Benchmark for KMnGa2(PO4)3·2H2O (C2/c)

Volume
- measured: 11.63 Å³/atom (298 K, diffraction)
- calculated, r2SCAN+U: 11.6 Å³/atom